PET-OMat-S (machine-learned potential) run on BiFe4As [Imma] finished: polycrystalline shear modulus in the Voigt-Reuss-Hill approximation = 16.72 GPa, E_Hill = 45.09 GPa, Poisson's ratio (Hill) = 0.348, speed of sound (longitudinal, polycrystalline) = 2.858 km/s, transverse acoustic velocity vT in polycrystalline form = 1.379 km/s, Debye characteristic temperature from elastic data = 183.3 K
GGA-PBEsol run on BaKSb [F-43m] finished: polycrystalline shear modulus in the Voigt-Reuss-Hill approximation = 9.79 GPa, E_Hill = 25.38 GPa, elastic stiffness constant C11 = 36.75 GPa, elastic stiffness constant C12 = 12.84 GPa, elastic stiffness constant C44 = 8.56 GPa, Poisson's ratio (Hill) = 0.297
r²SCAN run on Cd2Hg2SeTe3 [Fmm2] finished: polycrystalline shear modulus in the Voigt-Reuss-Hill approximation = 13.93 GPa, E_Hill = 37.70 GPa, Poisson's ratio (Hill) = 0.353, speed of sound (longitudinal, polycrystalline) = 3.026 km/s, transverse acoustic velocity vT in polycrystalline form = 1.444 km/s
GGA-PBEsol run on BaLi2Na2P2 [R-3m] finished: polycrystalline shear modulus in the Voigt-Reuss-Hill approximation = 26.96 GPa, E_Hill = 64.69 GPa, elastic stiffness constant C11 = 79.25 GPa, elastic stiffness constant C12 = 17.97 GPa, elastic stiffness constant C13 = 17.49 GPa
GGA-PBEsol run on AuBa2Sb [Fm-3m] finished: polycrystalline shear modulus in the Voigt-Reuss-Hill approximation = 18.91 GPa, E_Hill = 48.47 GPa, elastic stiffness constant C11 = 66.92 GPa, elastic stiffness constant C12 = 21.99 GPa, elastic stiffness constant C44 = 16.85 GPa
PET-OMat-S (machine-learned potential) run on Pt4ScY3 [P4/mmm] finished: polycrystalline shear modulus in the Voigt-Reuss-Hill approximation = 40.71 GPa, E_Hill = 109.2 GPa, elastic stiffness constant C11 = 173.3 GPa, elastic stiffness constant C12 = 85.11 GPa, elastic stiffness constant C13 = 84.71 GPa, elastic stiffness constant C33 = 180.3 GPa
PET-OMAD-S (machine-learned potential) run on MoNb4 [I4/m] finished: polycrystalline shear modulus in the Voigt-Reuss-Hill approximation = 41.06 GPa, E_Hill = 113.8 GPa, elastic stiffness constant C11 = 226.7 GPa, elastic stiffness constant C12 = 148.2 GPa, elastic stiffness constant C13 = 124.4 GPa, elastic stiffness constant C33 = 254.1 GPa
PET-MAD-S 1.6 (machine-learned potential) run on ZnAg2SiSTe3 [Cm] finished: polycrystalline shear modulus in the Voigt-Reuss-Hill approximation = 17.30 GPa, E_Hill = 46.36 GPa, highest Γ-point phonon frequency of the simulation cell = 430.4 1/cm, Poisson's ratio (Hill) = 0.340, speed of sound (longitudinal, polycrystalline) = 3.602 km/s, transverse acoustic velocity vT in polycrystalline form = 1.775 km/s
PET-OMAD-S (machine-learned potential) run on BeKSb [P-6m2] finished: polycrystalline shear modulus in the Voigt-Reuss-Hill approximation = 25.90 GPa, E_Hill = 62.05 GPa, elastic stiffness constant C11 = 103.3 GPa, elastic stiffness constant C12 = 19.23 GPa, elastic stiffness constant C13 = 6.32 GPa, elastic stiffness constant C33 = 55.47 GPa
PET-OMat-S (machine-learned potential) run on PtMn4Ta [F-43m] finished: polycrystalline shear modulus in the Voigt-Reuss-Hill approximation = 99.06 GPa, E_Hill = 257.9 GPa, elastic stiffness constant C11 = 344.9 GPa, elastic stiffness constant C12 = 152.7 GPa, elastic stiffness constant C44 = 101.1 GPa, Poisson's ratio (Hill) = 0.302
PET-OMat-S (machine-learned potential) run on magnesium tin nitride [R3m] finished: polycrystalline shear modulus in the Voigt-Reuss-Hill approximation = 59.37 GPa, E_Hill = 151.3 GPa, elastic stiffness constant C11 = 216.9 GPa, elastic stiffness constant C12 = 75.54 GPa, elastic stiffness constant C13 = 50.12 GPa, elastic stiffness constant C33 = 219.4 GPa
PET-OMAD-S (machine-learned potential) run on Al6AsN5 [P31m] finished: polycrystalline shear modulus in the Voigt-Reuss-Hill approximation = 88.51 GPa, E_Hill = 225.1 GPa, highest Γ-point phonon frequency of the simulation cell = 714.9 1/cm, mixing enthalpy with respect to P63mc AlN and P63mc AlAs = 157.4 meV per atom, Poisson's ratio (Hill) = 0.272, speed of sound (longitudinal, polycrystalline) = 8.925 km/s
EAM (force field) run on Ag2PtPd5 [P2/m] finished: polycrystalline shear modulus in the Voigt-Reuss-Hill approximation = 46.51 GPa, E_Hill = 127.6 GPa, highest Γ-point phonon frequency of the simulation cell = 212.1 1/cm, mixing enthalpy with respect to R-3m Pt3Ag and R-3m Pd3Ag = -4.745 meV per atom, Poisson's ratio (Hill) = 0.372, speed of sound (longitudinal, polycrystalline) = 4.205 km/s
PET-OMat-S (machine-learned potential) run on Hf2TeSe [Pc] finished: polycrystalline shear modulus in the Voigt-Reuss-Hill approximation = 61.55 GPa, E_Hill = 157.3 GPa, highest Γ-point phonon frequency of the simulation cell = 217.1 1/cm, mixing enthalpy with respect to I41md HfSe and I41md HfTe = 54.96 meV per atom, Poisson's ratio (Hill) = 0.278, speed of sound (longitudinal, polycrystalline) = 4.305 km/s
rVV10 run on La3HF2Cl6 [Cm] finished: polycrystalline shear modulus in the Voigt-Reuss-Hill approximation = 17.03 GPa, E_Hill = 43.50 GPa, highest Γ-point phonon frequency of the simulation cell = 1060 1/cm, mixing enthalpy with respect to R3m LaHCl2 and R3m LaFCl2 = 0.182 meV per atom, Poisson's ratio (Hill) = 0.278
PET-OMAD-S (machine-learned potential) run on lanthanum zirconium oxide [C2/m] finished: polycrystalline shear modulus in the Voigt-Reuss-Hill approximation = 22.98 GPa, E_Hill = 63.94 GPa, Poisson's ratio (Hill) = 0.391, speed of sound (longitudinal, polycrystalline) = 5.231 km/s, transverse acoustic velocity vT in polycrystalline form = 2.211 km/s, Debye characteristic temperature from elastic data = 282.0 K [experiment: La2Zr2O7 (Fd-3m): Young's modulus = 239 GPa (powder), longitudinal speed of sound = 6.371 km/s (polycrystal, 98.75% dense, ultrasonic reflection), transverse speed of sound = 3.72 km/s (polycrystal, 98.75% dense, ultrasonic reflection); La2Zr2O7 (pyrochlore, Fd-3m): shear modulus = 94.2 GPa (ceramic, 298 K, fully dense value, ultrasonic pulse-echo), Poisson's ratio = 0.268 (298 K, ultrasonic pulse-echo)]